lithium scandium molybdenum oxide LiScMo₂O₈ (P3̄m1) by DD-r2SCANH with spin-orbit coupling → calculated band gap Eg 6.52 eV
beta-AsLiSe₂ by r2SCAN+rVV10 → calculated band gap Eg 0.79 eV [expt.: optical gap = 1.06 eV (at an unstated temperature)]
rubidium lanthanum oxide RbLaO₂ (R3̄m) by DD-r2SCANH with spin-orbit coupling → calculated band gap Eg 6.02 eV
Cl₅Cs₂NbS (I4mm) by GW (G0W0 from r2SCAN) → calculated band gap Eg 4.05 eV